Simulation summary

compound; symmetry; system; experiment; functional; remark; result
WTe2; -; sheet; -; revTPSS; -; "calculated widest gap near the Fermi level 1.018 eV; calculated gap between filled and empty levels 1.018 eV"
Ti₃SiO₈; Pm, #6; neutral Si-on-Ti antisite defect (site 1 of 3), 24 atoms/cell; -; hybrid DFT (HSE06); -; "calculated widest gap near the Fermi level 4.720 eV; calculated gap between filled and empty levels 4.720 eV"
Mg2Cd3Se2Te3; Imm2; neutral Cd vacancy (site 1 of 3), 30-atom cell; -; MS1; doubtful: the moment doesn't fit the electron count, so bands are partly filled on this k-mesh; "calculated widest gap near the Fermi level 1.206 eV; calculated gap between filled and empty levels 0.000 eV"
scandium silver zinc fluoride ScAg₂ZnF₇; Imm2, #44; -; -; hybrid DFT (HSE06); -; "calculated widest gap near the Fermi level 3.961 eV; calculated gap between filled and empty levels 3.961 eV"
Sr₂MnS₂F₂; P4̄m2, #115; -; -; GW (G₀W₀@r²SCAN); -; "calculated widest gap near the Fermi level 4.657 eV; calculated gap between filled and empty levels 4.657 eV"
indium gallium nitride In₃Ga₅N₈; Pm, #6; neutral N self-interstitial, 32 atoms/cell; -; DFT (LDA); doubtful; calculated widest gap near the Fermi level 0.502 eV
Ag₂CdSiS₄; Pmn2₁, #31; -; band gap 2.56 eV (powder, diffuse reflectance); r²SCAN+D3(BJ)-ATM; -; "calculated widest gap near the Fermi level 1.552 eV; calculated gap between filled and empty levels 1.552 eV"
lead sulfide PbS; P6₃/mmc, #194; substitutional Sn on the Pb site, 1 of 18 replaced; PbS (phase not stated): band gap 0.4 eV (298 K, depends on assumed effective masses, p-n junction measurements); mBJ; -; "calculated widest gap near the Fermi level 0.609 eV; calculated gap between filled and empty levels 0.609 eV"
barium hafnium titanium oxide Ba₃HfTi₂O₉; P3̄m1, #164; neutral vacancy on the Ba sublattice (site 2 of 2), 30 atoms/cell; -; DD-RSH-CAM; -; "calculated widest gap near the Fermi level 1.722 eV; calculated gap between filled and empty levels 0.000 eV; net spin moment of the cell 2 μB; largest spin moment on one atom 0.697 μB"
scandium indium gallium nitride Sc₃In₂GaN₆; P3̄m1, #164; -; -; hybrid DFT (HSE06); -; "calculated widest gap near the Fermi level 1.699 eV; calculated gap between filled and empty levels 1.699 eV"
Cd₅Zn₂STe₆; P1, #1; -; -; hybrid DFT (HSE06); -; "calculated widest gap near the Fermi level 1.566 eV; calculated gap between filled and empty levels 1.566 eV"
Sn₂GeSi₃N₈; R3m, #160; substitutional Zr on the Sn site (6-fold site), 1 of 4 replaced; -; hybrid DFT (HSE06); -; "calculated widest gap near the Fermi level 2.814 eV; calculated gap between filled and empty levels 2.814 eV"
silver bismuth chromium oxide AgBiCr₂O₈; I4̄, #82; -; -; DD-r²SCANH; -; "calculated widest gap near the Fermi level 2.625 eV; calculated gap between filled and empty levels 2.625 eV"
B₈PAs₆Sb; Cm, #8; -; -; MS-PBEl; -; "calculated widest gap near the Fermi level 1.126 eV; calculated gap between filled and empty levels 1.126 eV"
PbCd₅S₂Se₄; Cm, #8; neutral Pb self-interstitial, 36 atoms/cell; -; SG4; -; "calculated widest gap near the Fermi level 0.312 eV; calculated gap between filled and empty levels 0.312 eV"
cadmium zinc selenide Cd₂Zn₃Se₅; R3m, #160; -; -; AM05; -; "calculated widest gap near the Fermi level 0.724 eV; calculated gap between filled and empty levels 0.724 eV"
Sn₃Si₃N₈; C2, #5; -; -; hybrid DFT (HSE06); -; "calculated widest gap near the Fermi level 2.786 eV; calculated gap between filled and empty levels 2.786 eV"
thallium nickel gallium fluoride TlNiGaF₆; P312, #149; neutral O interstitial, 27 atoms/cell; -; BEEF-vdW; -; "calculated widest gap near the Fermi level 1.898 eV; calculated gap between filled and empty levels 1.898 eV"
Pt2AgS3; P-3m1; -; -; hybrid DFT (HSE06); -; "calculated widest gap near the Fermi level 0.935 eV; calculated gap between filled and empty levels 0.935 eV"
Zn₂SiO₄; I4̄2d, #122; substitutional Pt on the Si site, 1 of 4 replaced; undoped Zn2SiO4 (willemite, R-3): band gap 5.4 eV; GW (G₀W₀@r²SCAN); -; "calculated widest gap near the Fermi level 2.658 eV; calculated gap between filled and empty levels 2.658 eV"
magnesium cadmium sulfide Mg₂Cd₃S₅; Imm2, #44; -; -; hybrid DFT (HSE06); -; "calculated widest gap near the Fermi level 2.745 eV; calculated gap between filled and empty levels 2.745 eV"
Ruddlesden–Popper Ba₃Sn₂O₇; -; substitutional In on the Sn site, 1 of 4 replaced; -; N12-SX; -; "calculated widest gap near the Fermi level 3.174 eV; calculated gap between filled and empty levels 0.152 eV; net spin moment of the cell 0.999 μB; largest spin moment on one atom 0.453 μB"
calcium mercury iodide Ca₂HgI₄; R3̄m, #166; -; -; GW (G₀W₀@r²SCAN); -; "calculated widest gap near the Fermi level 5.388 eV; calculated gap between filled and empty levels 5.388 eV"
PbSn₂S₂Se; P2₁, #4; -; -; rev-vdW-DF2; -; "calculated widest gap near the Fermi level 0.389 eV; calculated gap between filled and empty levels 0.389 eV"
AuSi₁₅C₁₆; Cm, #8; -; -; hybrid DFT (HSE06); -; "calculated widest gap near the Fermi level 1.512 eV; calculated gap between filled and empty levels 0.802 eV; largest spin moment on one atom 0.427 μB"
rhombohedral InSe; -; substitutional Cr on the Se site (site 2 of 2), 1 of 14 replaced; undoped InSe (γ, R3m): band gap 1.25 eV (single crystal, 298 K, PL peak energy, exfoliated multilayer flake about 20 nm thick, photoluminescence); HSE06+D3(BJ); -; "calculated widest gap near the Fermi level 0.481 eV; calculated gap between filled and empty levels 0.000 eV; net spin moment of the cell 4 μB; largest spin moment on one atom 4.074 μB"
ordered inverse spinel Zn₂TiO₄; -; -; Zn2TiO4 (cubic inverse spinel, Fd-3m): optical gap 3.44 eV (direct Tauc plot, phase assigned within multiphase powder, diffuse reflectance Tauc plot); PBEsol+U; -; "calculated widest gap near the Fermi level 2.771 eV; calculated gap between filled and empty levels 2.771 eV"
ZrTiGe₂O₈; Cm, #8; neutral vacancy on the O sublattice (site 8 of 8), 36 atoms/cell; -; hybrid DFT (HSE06); -; "calculated widest gap near the Fermi level 3.518 eV; calculated gap between filled and empty levels 0.994 eV"
InClBr₂; P1, #1; -; -; SCAN+rVV10; -; "calculated widest gap near the Fermi level 3.193 eV; calculated gap between filled and empty levels 3.193 eV"
HfS2; I41/amd; -; HfS2 (P-3m1): band gap 1.9 eV; hybrid DFT (HSE06); -; "calculated widest gap near the Fermi level 1.265 eV; calculated gap between filled and empty levels 1.265 eV"
Zn₃S₂Te; Imm2, #44; neutral vacancy on the Te sublattice, 30 atoms/cell; -; DD-r²SCANH; -; "calculated widest gap near the Fermi level 2.948 eV; calculated gap between filled and empty levels 2.948 eV"
PbTi3O7; P21/m; -; -; hybrid DFT (HSE06); -; "calculated widest gap near the Fermi level 3.312 eV; calculated gap between filled and empty levels 3.312 eV"